{"compound": "tetragonal SmPd5Ag4", "space_group": "P-4m2", "method": "r2SCAN meta-GGA", "density [g/cm3]": 10.91, "signed distance to the hull of all other phases (positive above) [meV/atom]": 6, "density of states at the Fermi level [per eV per atom]": 0.24}
{"compound": "rhombohedral Cu13Mg6Co3RhSb3O26", "space_group": "R3", "method": "r2SCAN+U", "net magnetic moment μ [μB/atom]": 0.0}
{"compound": "Nb3Mo2B12", "space_group": "R-3m", "system": "spin-orbit: if heavy", "method": "r2SCAN meta-GGA", "logarithmic average phonon frequency ω_log in r2SCAN, including any spin-orbit correction [meV]": 29.0, "London magnetic penetration depth of the defect-free crystal (r2SCAN plus any SOC correction) [nm]": 57, "ξ0 (clean limit, r2SCAN + any SOC correction) [nm]": 146, "relative spread of the superconducting gap over the Fermi surface (r2SCAN, with any SOC correction) [%]": 46, "electron–phonon coupling constant times mean square phonon energy (r2SCAN, including any spin–orbit correction) [meV²]": 1062}
{"compound": "Ta9W", "space_group": "P4/m", "method": "r2SCAN meta-GGA", "ρ(300 K) for 8 nm × 8 nm wire from r2SCAN [uOhm cm]": 20.1}
{"compound": "trigonal Mg2As2Te2S3", "space_group": "P-3m1", "method": "r2SCAN+rVV10", "formation enthalpy [eV atom⁻¹]": -0.7}
{"compound": "(13-3)-oriented monoclinic GaAl2Sb3 surface", "space_group": "Cc", "method": "r2SCAN+rVV10", "γ_surf [J m-2]": 0.7}
{"compound": "tetragonal LaCuPO", "space_group": "P4/nmm", "method": "r2SCAN+rVV10", "optical transmission window width above the lowest-energy plasmon [eV]": 0.43, "hyperbolic bandwidth [eV]": 1.09, "chroma in the L*a*b* color space": 5, "CIE L*": 59, "color coordinate a*": -4, "b*": 4}
{"compound": "trigonal Li2Ca11Si4S14", "space_group": "P-3m1", "method": "r2SCAN+rVV10", "formation enthalpy [eV atom⁻¹]": -2.0}
{"compound": "Sr3Be4Si4B4O21", "space_group": "P21", "method": "r2SCAN meta-GGA", "rigidity modulus [GPa]": 81, "tensile modulus [GPa]": 194}
{"compound": "monoclinic Y2WO6 (yttrium oxytungstate)", "space_group": "P2/c", "method": "r2SCAN+rVV10", "net magnetic moment μ [μB/atom]": 0.0}
{"compound": "rhombohedral Rb2Sn2O3", "space_group": "R-3m", "method": "r2SCAN meta-GGA", "cell volume per atom [Å3/atom]": 23, "expt.": "volume 23.07 Å³/atom (diffraction)"}
{"compound": "orthorhombic HfTaWSb", "space_group": "Cmcm", "method": "Meep, on r2SCAN+rVV10", "dense-line contrast of the mask [%]": 92.6, "two-pitch best-focus delta of the mask [nm]": 7.9}
{"compound": "cubic KBaBi2O6", "space_group": "Fm-3m", "method": "r2SCAN+rVV10", "B0 [GPa]": 129}
{"compound": "rhombohedral K2Na2CaP14", "space_group": "R-3", "method": "HSE06 hybrid DFT", "net magnetic moment μ [μB/atom]": 0.0}
{"compound": "tetragonal SrRhGeH", "space_group": "P4/mmm", "method": "r2SCAN meta-GGA", "cell volume per atom [Å3/atom]": 18}
{"compound": "orthorhombic BaSr2Al2Ge2", "space_group": "Immm", "method": "r2SCAN meta-GGA", "formation enthalpy [eV atom⁻¹]": -0.6}
{"compound": "hexagonal AcHgIn", "space_group": "P6_3mc", "method": "r2SCAN+rVV10", "cell volume per atom [Å3/atom]": 30}
{"compound": "tetragonal Ga4GeTe4", "space_group": "I-4", "method": "r2SCANh", "theoretical smallest valence-to-conduction band separation at the same k-point [eV]": 1.82, "theoretical band-gap energy (incl. SOC) [eV]": 1.56, "density [g/cm3]": 5.44, "signed distance to the hull of all other phases (positive above) [meV/atom]": 23}
{"compound": "B9C2N9", "space_group": "P1", "method": "rev-vdW-DF2", "density [g/cm3]": 2.32, "signed distance to the hull of all other phases (positive above) [meV/atom]": 50}
{"compound": "(10-1)-oriented monoclinic BeB2CN4 surface", "space_group": "Cm", "method": "r2SCAN+rVV10", "remark": "may be polar", "γ_surf [J m-2]": 2.2}
{"compound": "WSiO5", "space_group": "Pnma", "system": "(301) surface", "method": "r2SCAN meta-GGA", "E_vac − E_VBM [eV]": 8.3}
{"compound": "trigonal Nb3TeIBr3Cl3", "space_group": "P-3m1", "method": "r2SCAN+rVV10", "rigidity modulus [GPa]": 15, "tensile modulus [GPa]": 37}
{"compound": "Ti2Ni2InSb", "space_group": "I-42d", "method": "HSE06 hybrid DFT", "theoretical smallest valence-to-conduction band separation at the same k-point [eV]": 0.60}
{"compound": "cubic In3O4", "space_group": "Fd-3m", "method": "r2SCAN+rVV10", "lowest principal plasma energy [eV]": 3.10, "ratio of the two largest principal plasma energies (smaller/larger)": 1, "solar absorption efficiency of a flat surface [%]": 66, "visible light transmittance of a film 200 nm thick [%]": 14, "quasi-static Q_LSPR (−ε1/ε2) at 555 nm": 0.00, "reflectance R at λ = 555 nm [%]": 7}